Computed values

Crystal	Symmetry	Case	Functional	Remark	Result	lab value
SnHfS$_{2}$Se$_{2}$	P3m1, no. 156	-3.6% equibiaxial strain in (0001)	PBE+D3(BJ)	-	E(ε) − E(0) 31.11 meV atom⁻¹; half-trace of the in-plane stress tensor (compression negative) -6.157 GPa	-
Mo$_{9}$PtNiCu intermetallic	P4mm, no. 99	+2.4% equibiaxial strain in (001)	DFT-PBEsol	-	density of states within about 0.4 eV of the Fermi energy 0.809 states/eV per atom; E(ε) − E(0) 8.498 meV atom⁻¹; half-trace of the in-plane stress tensor (compression negative) 3.653 GPa	-
cadmium zinc sulfide (Cd$_{2}$ZnS$_{3}$)	I-4m2, no. 119	+3% uniaxial deformation along [100]	MACE-MPA-0 (machine-learned potential)	-	E(ε) − E(0) 3.622 meV atom⁻¹; σ$_{uniaxial}$ (tensile > 0) 1.574 GPa	-
ZrPtSe4	P-3m1	-3% uniaxial strain along [11-20]	PBE+D3(BJ)	-	cell length a 3.725 angstrom; c-axis length 11.16 angstrom; mass density 7.605 g cm⁻³; nearest-neighbor distance averaged over all atoms 2.589 angstrom; shortest Pt nearest-neighbour distance 2.502 angstrom; longest Pt bond length in the first coordination shell 2.517 angstrom	-
ordered LiTa$_{0.5}$Nb$_{0.5}$O$_{3}$	P4/mmm, no. 123	-	DFT (LDA)	without LO-TO splitting	top zone-centre optical mode 930 1/cm	-
2H-NbLiS$_{2}$	P6$_{3}$/mmc, no. 194	-3.6% uniaxial deformation along [11-20]	vdW-DF	-	atomic volume 16.3 Å3/atom	unstrained NbLiS2 (P63/mmc): volume 15.49 Å³/atom (diffraction)
NiPtGeSi	Pm, no. 6	-2% equibiaxial strain in (100)	DFT-PBEsol	-	density of states within about 0.2 eV of the Fermi energy 0.244 states/eV per atom; half-trace of the in-plane stress tensor (compression negative) -5.165 GPa	-
ordered FeSe$_{0.5}$Te$_{0.5}$	Pmmn, no. 59	-0.8% uniaxial deformation along [001]	DFT-PBEsol	-	cell length a 3.887 angstrom; unit cell dimension b 4.940 angstrom; c-axis length 6.619 angstrom; mass density 8.317 g cm⁻³; nearest-neighbor distance averaged over all atoms 2.474 angstrom; shortest Se nearest-neighbour distance 2.433 angstrom	-